Simulation summary

| crystal | symmetry | case | experimental value | method | remark | result |
|---|---|---|---|---|---|---|
| O8 P2 Te1 | #58 | +4.5% biaxial strain in the (001) plane, other dimensions held | - | PET-OMAD-S (machine-learned potential) | - | energy relative to the unstrained cell 11.54 meV/atom; mean in-plane stress, positive in tension 3.295 GPa |
| Ag1 Cl2 Li1 | #166 | - | - | DFT-PBEsol | - | volume 19 Å³ per atom |
| Ge3 Ti1 | #223 | - | - | PET-OMat-S (machine-learned potential) | - | formation energy 0.0 eV per atom |
| FeTaO4 | F222 | -1.6% uniaxial strain along [100] | - | DFT-PBEsol | - | lattice constant a 5.396 Å; lattice constant b 5.397 Å; lattice constant c 10.02 Å; density 6.848 g/cm³; mean distance to the nearest neighbour 1.954 Å; shortest distance from Fe to its first shell of neighbours 1.956 Å |
| β-CuCl | - | - | CuCl (F-43m): band gap 3.4 eV | TPSS | - | computed band gap 0.7 eV |
| Hf1 N2 Pb1 | #156 | - | - | PBE+D3(BJ) | - | electron effective mass 0.44 electron masses |
| α-Cs3Sb2Cl9 | #150 | at 4 GPa | Cs3Sb2Cl9 (P321) at ambient pressure: band gap 2.96 eV (powder, diffuse reflectance) | rev-vdW-DF2 | - | computed band gap 1.9 eV |
| gamma′-Ni4N | - | - | a = 3.72 Å (cubic, Fe4N type) | DFT-PBE | - | density 7.960 g/cm³; mean distance to the nearest neighbour 2.020 Å; lattice constant a 3.730 Å; shortest distance from Ni to another atom 1.865 Å |
| TiO2(B) | C2/m | +3.6% uniaxial strain along [001], other dimensions held | unstrained TiO2 (anatase, I41/amd): electron mass 1 m_e (single crystal) | DFT-PBE | - | electron effective mass 1.80 electron masses |
| RuFeTe4 | P2/m | +2% uniaxial strain along [010], other dimensions held | - | MACE-MPA-0 (machine-learned potential) | without LO-TO splitting | highest zone-center phonon 231 cm⁻¹ |
| CsRb2Ni2F9 | P63/mmc | - | - | DFT (r2SCAN) | - | largest spin moment on one atom 1.010 μB |
| ordered Sr0.5Ca0.5HfO3 | #121 | - | - | DFT-PBEsol | doubtful: it includes the strain energy of another functional's geometry | formation energy -3.5 eV per atom |
| CsCl-type FeAl | - | - | - | EAM (force field) | without LO-TO splitting | highest zone-center phonon 268 cm⁻¹ |
| Si2CGe | Cm | - | - | PET-MAD-S 1.6 (machine-learned potential) | - | volume 15 Å³ per atom |
| Sn | Pm-3m | - | Sn (I41/amd): volume 27.06 Å³/atom (298 K, diffraction) | PET-OMat-S (machine-learned potential) | - | volume 29 Å³ per atom |
| Mo1 Nb1 S2 Se2 | #156 | -2.4% biaxial strain in the (0001) plane | - | GFN1-xTB (tight binding) | - | computed band gap 0.0 eV |
| Sc3In2N5 | I4/mmm | -1% biaxial strain in the (001) plane | - | DFT-PBEsol | without LO-TO splitting | highest zone-center phonon 612 cm⁻¹ |
| Cs2 Cu1 Na1 O2 | #12 | - | - | hybrid DFT (HSE06) | - | computed band gap 2.4 eV |
| ferroelectric LiNbO3 | #161 | -1% biaxial strain in the (10-10) plane | unstrained LiNbO3 (R3c): volume 10.62 Å³/atom (diffraction) | DFT-PBEsol | - | volume 10 Å³ per atom |
| Gd1 Mn2 Sb2 | #164 | - | - | MACE-MPA-0 (machine-learned potential) | - | elastic constant C44 24.44 GPa |
| CdZnSeTe | P3m1 | - | - | Stillinger-Weber (force field) | without LO-TO splitting | highest zone-center phonon 297 cm⁻¹ |
| ordered ZrS1.25Se0.75 | - | 2D sheet | - | HSE06@PBE | - | computed band gap 1.6 eV |
| ordered PbZr0.5Ti0.5O3 | #38 | -0.75% biaxial strain in the (001) plane | - | DFT-PBE | - | computed smallest direct gap 2.339 eV |
| Bi4 O3 S3 | #5 | - | - | r²SCAN+D3(BJ)-ATM | - | computed smallest direct gap 1.749 eV |